First-principles data

Calculations on SnTiS₂Se₂ (C2/m) with r2SCAN+rVV10 yield a density of 4.707 g cm⁻³, a ⟨d_NN⟩ of 2.513 Å, a unit cell dimension a of 13.57 Å, a unit cell dimension b of 3.585 Å, a lattice constant c of 6.378 Å and a β angle of the conventional unit cell of 118.0 degrees.
Calculations on B₂NP (P3m1) with LDA yield an electronic density of states near the Fermi level (within about 0.4 eV) of 0.179 states/eV per atom.
Calculations on SnSc₃ (Pm3̄m) (at the lattice parameters of Ti₃Sn) with PBEsol yield a bulk modulus B of 154 GPa.
With PBEsol, we obtain for Cr₂Sc₂Ba₃As₂O₅ (I4/mmm) (-3% equibiaxial strain in (100)) a net magnetization of 0.00 Bohr magnetons per atom.
Calculations on WO₃ (P6₃22) (at the lattice parameters of TeO₃) with r2SCAN50 yield a computed band-gap energy of 5.90 eV. Measurements on unstrained WO3 (γ, monoclinic I) find a band gap of 2.6 eV (298 K).
Calculations on S (C2/c) (-1.5% equibiaxial strain in (100)) with rev-vdW-DF2 yield a cell volume per atom of 24.6 A^3/atom. In the lab, unstrained S (Fddd) shows a volume of 25.52 Å³/atom (diffraction).
With PBEsol, we obtain for CuCo₄Ta₃ (Pmmm) a net magnetization of 0.10 Bohr magnetons per atom.
With rev-vdW-DF2, we obtain for AlGaS₃ (Cmc2₁) (-0.75% equibiaxial strain in (010)) a cell volume per atom of 19.4 A^3/atom.
Calculations on D03 AlFe₃ (ε_[110] = +1.5%, uniaxial) with r2SCAN (remark: doubtful: the cells may differ in a second way, such as a distortion that only some of them made, so their differences needn't come from the stated change) yield an electronic density of states near the Fermi level (within about 0.2 eV) of 0.563 states/eV per atom, an average electron speed at the Fermi level of 4.341 10⁵ m/s, a spin polarization P close to the Fermi level of -39.37 %, a maximum local spin moment of 2.639 Bohr magnetons, an orbital contribution to the magnetic moment of the most magnetic element of 0.056 Bohr magnetons and a strain-induced change in total energy of -12.56 meV/atom. As measured, unstrained AlFe3 (D03, Fm-3m) has an ordered moment of 2.14 μB (for Fe, the other Fe site, not Fe1).
Calculations on AlGaIn₄As₆ (Cm) (-1.6% equibiaxial strain in (001)) with r2SCAN yield a longest In bond length in the first coordination shell of 2.624 Å and an ε_zz (z normal to the (001) plane) of 1.056 %.
Calculations on Rb₂SbSeCl₅ (I4mm) (+1.12% [110]/[001] shear strain) with HSE06 yield a computed band-gap energy of 1.18 eV.
With SevenNet-l3i5 (machine-learned potential), we obtain for Al₈Ga₄PtCoY₂ (I4/mmm) (remark: without LO-TO splitting) a top zone-centre optical mode of 358 cm-1.
Calculations on ZnCuAs (P6₃mc) (-4.5% (112̄0) biaxial strain, out-of-plane dimension fixed) with r2SCAN yield an electronic density of states near the Fermi level (within about 0.2 eV) of 0.055 states/eV per atom, a strain-induced change in total energy of 46.04 meV/atom and an average of the two in-plane principal stresses (tension taken as positive) of -10.01 GPa.
Calculations on Ti₂TaO₆ (P3̄1c) with r2SCAN yield a cell volume per atom of 10.8 A^3/atom.
Calculations on Nb₇Ta₄ (P1̄) with BEEF-vdW (remark: doubtful: it includes the strain energy of another functional's geometry) yield a ΔH_f of 0.00 eV atom⁻¹.
Calculations on InZn₂FeN (P4/mmm) with PET-OMat-S (machine-learned potential) (remark: not the ground state; without LO-TO splitting) yield a top zone-centre optical mode of 669 cm-1.
With HSE06, we obtain for CuAgAl2S3Te (Cm) a ΔH_f of -0.76 eV atom⁻¹.
Calculations on Mg2Cu (Fm-3m) (on the lattice of Mg2Ni) with CHGNet 0.3.0 (machine-learned potential) yield a lowest Γ-point phonon frequency excluding acoustic modes (imaginary reported as negative) of 175.3 cm-1.
Calculations on double perovskite YNaCs₂Br₆ (-0.8% equibiaxial strain in (001)) with BLYP (remark: doubtful) yield a conduction-band effective mass of 1.59 mₑ.
Calculations on RhMgCa₂O₆ (R3̄) with PET-OMat-S (machine-learned potential) (remark: not the ground state) yield a cell volume per atom of 11.8 A^3/atom.
Calculations on CBrAs (R3m) (-0.5% equibiaxial strain in (0001)) with r2SCAN+D3(BJ) (remark: doubtful) yield a conduction-band effective mass of 1.10 mₑ.
With BEEF-vdW, we obtain for PdNi₁₁V₂Ca₂ (I4/mmm) (remark: doubtful: it includes the strain energy of another functional's geometry) a ΔH_f of -0.06 eV atom⁻¹.
With r2SCAN, we obtain for BAlN₂ (Pca2₁) (+3% (001) biaxial strain, out-of-plane dimension fixed) a computed E_g^dir of 4.891 eV.
With r2SCAN+D3(BJ), we obtain for BaO₄ (P2/m) (at the lattice parameters of SrO₄) (remark: doubtful: a missing or small moment may come from starting with too little spin, or none) a computed band-gap energy of 0.00 eV.
Calculations on FeLaC₂ (Cc) (at the lattice parameters of CeFeC₂) with r2SCAN yield a net magnetization of 0.28 Bohr magnetons per atom.
With PBEsol, we obtain for Cu2HgSc2S5 (Cm) a ΔH_f of -0.98 eV atom⁻¹.
Calculations on Al₂Sc₃Y₃N₈ (R3m) with PBEsol yield a lowest Γ-point phonon frequency excluding acoustic modes (imaginary reported as negative) of 67.24 cm-1.
Calculations on NiCo₄Mn (P2/m) with SevenNet-0 (machine-learned potential) (remark: without LO-TO splitting) yield a top zone-centre optical mode of 285 cm-1.
With r2SCAN, we obtain for Ti₂CaSrO₆ (I4̄2m) (at the lattice parameters of SrCaHf₂O₆) a computed band-gap energy of 2.18 eV.
With HSE06, we obtain for B-type Sc₂O₃ (under 3 GPa) a longest Sc bond length in the first coordination shell of 2.351 Å and a ΔV/V_0 of -1.527 %.
With GAM, we obtain for GdOCl (P4/nmm) (-1.5% uniaxial strain along [001]) a cell volume per atom of 18.4 A^3/atom.
With BEEF-vdW, we obtain for BiMnKCl₆ (P312) (FM ordering) (remark: doubtful: it includes the strain energy of another functional's geometry) a ΔH_f of -1.44 eV atom⁻¹.